Formula & Space group & System & Method & Remark & Result & experiment \\
\hline
Li4Sn2S5O & #8 & - & DFT (r2SCAN) & - & formation energy -1.15 eV per atom & - \\
TaMoCo & P3m1 & - & MACE-MPA-0 (machine-learned potential) & - & elastic constant C11 203.9 GPa; elastic constant C12 201.9 GPa; elastic constant C13 134.5 GPa; elastic constant C33 271.6 GPa; elastic constant C44 -54.43 GPa & - \\
IrNiAg3Ru2 & Cm & - & DFT (r2SCAN) & - & formation energy 0.47 eV per atom & - \\
Cs2MnI6 & #225 & - & optB86b-vdW & doubtful: it includes the strain energy of another functional's geometry & formation energy -1.25 eV per atom & - \\
ordered SrIn1.5Ga0.5O4 & #166 & - & DFT (PBEsol) & - & formation energy -2.02 eV per atom & - \\
Au5PS4Cl2 & #8 & - & DFT (PBEsol) & - & density 7.612 g/cm³; lattice constant c 7.465 Å; β of the conventional cell 94.80 ° & - \\
Sr2GeO2Te2 & C2/m & at 6 GPa & hybrid DFT (HSE06) & - & calculated smallest direct gap 1.592 eV & - \\
ordered AgIn0.5Ga0.5Se0.5Te1.5 & #8 & Cm-ordered, unlike-pair fraction 50% & DFT (PBEsol) & - & energy relative to the P1 order with 67% unlike pairs 24.75 meV/atom & - \\
Co7PtNi2 & #156 & - & DFT (r2SCAN) & - & volume 11.3 Å³ per atom & - \\
CuGaSnSe4 & #82 & - & GW (G₀W₀@HSE06) & - & calculated smallest direct gap 1.711 eV & - \\
Ti3SnO & Pm-3m & - & MS-B86bl & - & magnetic moment 0.61 μB per atom & - \\
ordered Cs0.5Rb0.5ZnBi & #99 & - & DFT (PBEsol) & - & formation energy -0.25 eV per atom & - \\
Zr4Ti4Ag3Au & #107 & - & SOGGA & - & calculated band gap 0.00 eV & - \\
CsTiI3 & #194 & (10-10) in-plane biaxial strain of +2%, no out-of-plane cell relaxation & MS-PBEl & - & magnetic moment 0.40 μB per atom & - \\
Co7Ag & #225 & - & hybrid DFT (HSE06) & - & density of states within about 0.2 eV of the Fermi level 0.295 states/eV per atom; spin polarisation near the Fermi level -17.33 %; largest spin moment on one atom 2.189 μB & - \\
CH3N3O2S & #2 & +2% strain applied along the [001] axis & HSE06+D3 & - & calculated smallest direct gap 5.883 eV; hole mass (harmonic mean over directions) 4.718 m_e; energy relative to the unstrained cell 0.076 meV/atom; uniaxial stress, positive in tension 0.175 GPa & - \\
FeCo2Ga & #225 & P = 1.5 GPa & DFT (PBEsol) & - & density of states within about 0.2 eV of the Fermi level 0.290 states/eV per atom; mean Fermi velocity 5.874 10⁵ m/s; spin polarisation near the Fermi level 52.02 %; largest spin moment on one atom 2.712 μB & - \\
CaAu2Al & #194 & - & DFT (PBEsol) & - & formation energy -0.67 eV per atom & - \\
Al5GaSb5As & #1 & - & r2SCAN+D4+SOC & - & electron effective mass 0.18 electron masses & - \\
Sc2MnCuSn4 & #38 & - & DFT (PBEsol) & - & density of states within about 0.2 eV of the Fermi level 0.540 states/eV per atom; spin polarisation near the Fermi level 4.72 %; largest spin moment on one atom 2.433 μB & - \\
USSe & #62 & - & CHGNet 0.3.0 (machine-learned potential) & - & volume 21.7 Å³ per atom & - \\
Hf3ZrO8 & I-42m & +1% biaxial strain in the (001) plane & DFT (r2SCAN) & without LO-TO splitting & highest zone-center phonon 700 cm⁻¹ & - \\
Ag3VF7 & Cm & - & DFT (r2SCAN) & - & magnetic moment 0.09 μB per atom & - \\
GdInSe2 & #166 & - & DFT (r2SCAN) & - & formation energy -1.47 eV per atom & - \\
Na3CrBr6 & P-31c & - & DFT (r2SCAN) & - & volume 28.7 Å³ per atom & - \\
ZrPt2S3Se3 & #156 & - & vdW-DF-C09 & - & formation energy -0.78 eV per atom & - \\
Rh3AgCu4 & #8 & - & DFT (r2SCAN) & - & mean distance from the Rh site to its 12 nearest neighbours 2.649 Å & - \\
Mn4AgC2As & #187 & - & r2SCAN+rVV10 & - & spin polarisation near the Fermi level -13.44 %; largest spin moment on one atom 2.650 μB & - \\
rhombohedral BiFeO3 & R3c & +3.6% shear strain between [0001] and [11-20] & DFT (r2SCAN) & - & largest spin moment on one atom 3.874 μB; energy relative to the unstrained cell 1.663 meV/atom; shear stress 1.193 GPa & unstrained BiFeO3 (rhombohedrally distorted perovskite, R3c): ordered moment = 4.11 μB (single crystal, for Fe) \\
Hf2Mn3Fe & #166 & +1.5% isotropic strain within the (10-10) plane & DFT (r2SCAN) & - & magnetic moment 0.79 μB per atom & - \\
C4H5IN2O & #2 & - & r2SCAN+D3(BJ) & - & volume 11.8 Å³ per atom & volume = 12.42 Å³/atom (296 K, diffraction) \\
TaMn2Ga & #123 & +2.4% isotropic strain within the (001) plane & DFT-LDA & - & magnetic moment 0.45 μB per atom & - \\